DFT results

As measured, MgTiO3 (R-3) has a highest zone-centre phonon of 714 cm⁻¹ (powder, 293 K, Raman spectroscopy).
Q: What does rigid-ion Morse (force field) give for MgTiO3 (space group I4/mcm) (remark: without LO-TO splitting)?
A: The highest optical phonon frequency at Γ is 945 1/cm.